DFT results

In the lab, Sb2Te3 (alpha, rhombohedral, R-3m) shows a bulk modulus of 36.1 GPa (powder, equation of state from earlier experiments). Within LDA, Sb2Te3 (Fdd2) is found to have a bulk modulus B of 28 GPa.

Zn2AgPd8 (C2/m) was studied in GGA-PBEsol, where its bulk modulus B equals 180 GPa.

AlGa3InAs3Sb2 (Cm) was studied in MACE-MPA-0+D3(BJ) (machine-learned potential), where its bulk modulus B equals 59 GPa.

Within GGA-PBEsol, ScAsTe (Pnma) is found to have a bulk modulus B of 78 GPa.

Ni4CuTi (R3m) was studied in SevenNet-l3i5 (machine-learned potential), where its bulk modulus B equals 220 GPa.

Within r²SCAN, RhCoNb6 (Pm-3) is found to have a bulk modulus B of 208 GPa.

Au6Pd5Cr (Immm) was studied in GGA-PBEsol (remark: not the ground state), where its bulk modulus B equals 183 GPa.

Within r²SCAN, ZnBeS2 (Pmn2_1) is found to have a bulk modulus B of 88 GPa.